Computed values

Formula & Symmetry & System & Theory & Remark & Mean atomic volume [Å3/atom] & observed \\
\hline
SiC & Imm2 & +3% biaxial strain in the (001) plane & GFN1-xTB (tight binding) & - & 12.6 & unstrained SiC (R3m): volume 10.35 Å³/atom (diffraction) \\
L12 NbIr$_{3}$ & - & - & mBEEF & - & 14.3 & volume 14.72 Å³/atom (diffraction) \\
Sr$_{2}$AuBiO$_{6}$ & C2/m & (010) biaxial strain, ε = +1.6% & MACE-MPA-0+D3(BJ) (machine-learned potential) & - & 15.6 & - \\
BaPt$_{3}$ & R$\bar{3}$m & - & DFT-PBEsol & - & 24.0 & - \\
Ta$_{2}$ZrC$_{3}$ & P4/nmm & - & PET-OMat-S (machine-learned potential) & - & 11.8 & - \\
PH2F3 & Cmcm & at 1.5 GPa & rVV10 & - & 10.4 & - \\
Sc$_{2}$Sn & P6$_{3}$/mmc & - & DFT-PBEsol & - & 21.8 & - \\
TaNb$_{2}$SiC$_{4}$ & P3m1 & P = 4.5 GPa & HSE12s & - & 12.7 & - \\
LaGaSi$_{2}$ & P$\bar{3}$m1 & - & optPBE-vdW & - & 22.1 & - \\
CoSn$_{2}$ & I4/mcm & - & DFT-PBEsol & - & 17.7 & volume 18.42 Å³/atom (diffraction) \\
Hf$_{2}$ZrTaSe$_{2}$Te$_{6}$ & P1 & - & optB88-vdW & - & 29.6 & - \\
LaIr & C2/m & - & optB88-vdW & - & 28.8 & - \\
ScInZnSe3 & Cmcm & - & rev-vdW-DF2 & - & 24.3 & - \\
K$_{3}$ScCl$_{6}$ & R$\bar{3}$ & - & DFT (LDA) & - & 27.6 & - \\
WPt$_{8}$ & I4/mmm & - & GFN1-xTB (tight binding) & - & 17.2 & - \\
CaLaCdCu & F$\bar{4}$3m & - & vdW-DF-C09 & - & 24.4 & - \\
RuSn$_{2}$ & I4/mcm & (110) biaxial strain, ε = +1% & HISS & - & 19.2 & unstrained RuSn2 (I4/mcm): volume 19.37 Å³/atom (diffraction) \\
L10 MnPd & P4/mmm & - & PET-OMat-S (machine-learned potential) & doubtful: it relaxed to a cell whose proportions differ from the given one's by over 8% & 15.2 & volume 14.84 Å³/atom (diffraction) \\
Ir3Cu & R-3m & - & DFT-PBEsol & - & 13.5 & - \\
Zr$_{2}$AgAuZn$_{2}$ & P$\bar{6}$m2 & P = 2.5 GPa & SOGGA & - & 16.7 & - \\
Rb$_{2}$LiBi & Cmcm & - & PET-OMat-S (machine-learned potential) & - & 42.7 & - \\
CaF2-type PtAl$_{2}$ & - & - & MS1 & - & 17.2 & volume 17.20 Å³/atom (diffraction) \\
Sn7Si & R3m & +0.75% biaxial strain in the (11-20) plane & PET-OMAD-S (machine-learned potential) & - & 33.0 & - \\
ZnInAsSe & R3m & - & DFT-HSE06 & - & 26.0 & - \\